Computed values

Formula; Symmetry; System; Theory; Remark; Maximum zone-center phonon frequency (no LO-TO splitting) [cm-1]; lab value
VTa4MoC6; #164; -; PET-OMAD-S (machine-learned potential); without LO-TO splitting; 700; -
Nb5Pt; C2/m; -; PBEsol; without LO-TO splitting; 243; -
dehydroxylated pyrophyllite (Al2Si4O11); -; biaxial ε∥ = +0.75%, (001) plane; SevenNet-0+D3(BJ) (machine-learned potential); without LO-TO splitting; 1086; -
OsSi4P4; #1; uniaxial [010] strain of +3%; PBEsol; without LO-TO splitting; 508; -
quaternary Heusler MnCoNiSn; #216; biaxial ε∥ = -0.5%, (001) plane; r²SCAN; without LO-TO splitting; 238; -
Sc2YAl2N5; #160; -; PET-OMat-S+D3(BJ) (machine-learned potential); without LO-TO splitting; 704; -
ordered Sn0.5Ge0.5O2; #47; uniaxial [100] strain of +1.5%; rigid-ion Morse (force field); without LO-TO splitting; 939; -
ordered FrNaTe0.75Se0.25; #107; uniaxial [110] strain of +2%; r²SCAN; without LO-TO splitting; 183; -
V2BC; #38; with the lattice vectors of Ti2BC; r²SCAN; without LO-TO splitting; 611; -
V3Sb; Pm-3n; on the lattice of V3Ge; HSE06; without LO-TO splitting; 342; -
In2SSe2; #166; -; LDA; without LO-TO splitting; 218; -
Y3Zn2CdIn6; #12; uniaxial [010] strain of -1%; PET-OMAD-S (machine-learned potential); without LO-TO splitting; 185; -
Ga3BN3P; #156; -; r²SCAN; without LO-TO splitting; 898; -
NiAgAl; #63; -; HSE06; "doubtful: it relaxed to a cell whose proportions differ from the given one's by over 8%; without LO-TO splitting"; 317; -
HfSe2; #166; at 1 GPa; r2SCAN+D3(BJ); without LO-TO splitting; 224; -
Hf3TaC; #221; -; SevenNet-l3i5 (machine-learned potential); without LO-TO splitting; 428; -
ordered K2Si0.5Ge0.5P2; #23; -; PBEsol; without LO-TO splitting; 445; -
ScNbO4; #36; -; HSEsol; without LO-TO splitting; 987; -
Nb2W2C3; Imm2; -; PET-OMat-S (machine-learned potential); without LO-TO splitting; 710; -
MgCdSSe; P3m1; -1% biaxial strain in the (0001) plane; PBEsol; without LO-TO splitting; 319; -
wurtzite CdS; -; uniaxial [1-100] strain of -2.25%; PET-OMAD-S (machine-learned potential); without LO-TO splitting; 297; CdS (F-43m): highest zone-centre phonon 246 cm⁻¹ (film, 4.1 nm, 100 K, in situ resonant Raman)
Cs2Cd2SPo2; #12; uniaxial [001] strain of +2%; HSE06; without LO-TO splitting; 309; -
ordered Si0.5Sn0.5; #53; -; r²SCAN; without LO-TO splitting; 463; -
Zr2AgZn; #123; -; SOGGA; without LO-TO splitting; 194; -